| compound | symmetry | method | V/N [Å³/atom] | lab value |
|---|---|---|---|---|
| LuAsS₄ | I4₁/amd | SevenNet-0 (machine-learned potential) | 24.6 | - |
| WSeTe | P-3m1 | PBE+D3(BJ) | 22.0 | - |
| tetragonal LaC₂ | - | PET-OMat-S (machine-learned potential) | 17.1 | volume = 16.95 Å³/atom (diffraction) |
| CaZnHf₂O₄F₄ | Cm | DFT (PBEsol) | 11.6 | - |
| Cd₂SeTe | P3m1 | PET-MAD-S 1.6 (machine-learned potential) | 32.0 | - |
| Au₄Ag | C2/m | EAM (force field) | 16.9 | - |
| InGaSe₂ | P6₃mc | SevenNet-l3i5+D3(BJ) (machine-learned potential) | 27.0 | - |
| AgCu | R-3m | EAM (force field) | 14.9 | - |
| MnNiAs₂O₆ | R3m | DFT (PBEsol) | 11.8 | - |
| Ti₂CTe₂ | I4/mmm | rVV10 | 23.0 | - |
| rock-salt YN | - | WC | 14.4 | volume = 14.50 Å³/atom (diffraction) |
| body-centered tetragonal C | - | GFN1-xTB (tight binding) | 5.9 | C (Fd-3m): volume = 5.67 Å³/atom (313 K, diffraction) |
| Ba₃Al₃SiGe₂ | R32 | DFT (PBE) | 28.5 | - |
| PtSn₄ | Ccce | DFT-LDA | 22.9 | volume = 23.39 Å³/atom (diffraction) |
| Cd₂In₂AlGaO₈ | C2/m | DFT (PBE) | 12.9 | - |
| PtCu₂ | P2₁/m | EAM (force field) | 12.2 | - |